MoWSSe3 (P3m1) by GW (G0W0 from PBE) (remark: doubtful) -> calculated bandgap 1.33 eV
Nb2SeTe3, sheet, +1.6% uniaxial strain along a shortest lattice vector, other dimensions held by DFT (LDA) -> calculated bandgap 0.00 eV
Ga2TeSe (R3m), -2.25% biaxial strain in the (0001) plane by PBE+D3(BJ) -> calculated bandgap 0.54 eV; vs lab value: GaTe0.5Se0.5 (alloy, monoclinic, C2/m): band gap 1.8 eV (nanostructure, photoluminescence)
C3Si2 (R3m), +1.5% biaxial strain in the (0001) plane by HSEsol -> calculated bandgap 1.31 eV
AlNi (P3m1) by DFT-PBEsol -> calculated bandgap 0.00 eV; vs lab value: AlNi (CsCl structure, Pm-3m): band gap 0 eV (metallic, no gap)
MnNiPI (P3m1) by DFT-r2SCAN (remark: doubtful) -> calculated bandgap 0.00 eV
Li6MgF8 (Fm-3m) by DFT-PBEsol -> calculated bandgap 8.39 eV
siderite (FeCO3) (R-3c), on the lattice of MnCO3 by DFT-r2SCAN -> calculated bandgap 0.00 eV